DFT results

Formula, Space group, System, Theory, Calculated band gap [eV], lab value
PdCs2F6, P-3m1, -, GGA-PBEsol, 2.25, -
common salt, P4_2/mnm, -, HSE06 hybrid DFT, 6.17, "NaCl (phase not stated): band gap = 8.5 eV (approximate, exciton absorption not clearly separated, optical absorption)"
MgBe3SeTe3, R3m, -, HSE06 hybrid DFT, 2.31, -
Sr4Ba3O7, Immm, "-3.6% uniaxial strain along [001], other dimensions held", optB88-vdW, 2.47, -
Mg2Cu3P, R-3m, -, r2SCAN meta-GGA, 0.00, -
NaCl-type boron monoarsenide, -, -, r2SCAN+SOC, 0.00, "BAs (zincblende, F-43m): band gap = 1.83 eV (single crystal, UV-Vis transmission)"
AlHf2Si2, Immm, -0.8% biaxial strain in the (010) plane, HSE06 hybrid DFT, 0.00, -
GeSiO4, I4_1md, -2% uniaxial strain along [110], LAK, 4.50, -
MnRuNiAl, F-43m, -, HSE06 hybrid DFT, 0.00, -
gallium(III) antimonide, -, at 4 GPa, GGA-PBEsol, 0.49, "GaSb (cubic, F-43m) at ambient pressure: band gap = 0.72 eV (300 K)"
cubic caesium potassium antimonide, -, -, DD-RSH-CAM, 1.66, "band gap = 1.0 eV (cubic, p-type photocathode)"
YLi3As2, P-3m1, on the lattice of Li3YP2, HSE06 hybrid DFT, 0.49, -
LaBaNO, R3m, -, mBJ, 1.97, -
strontium disulfide, I4/mcm, at 3 GPa, HSE12, 2.71, "SrS2 (C2/c): band gap = 2.47 eV (nanostructure, diffuse reflectance)"
In4N2PAs, R3m, -, HSE06 hybrid DFT, 0.00, -
Sn2HgPbSe4, C2/m, -, HSE06 hybrid DFT, 0.00, -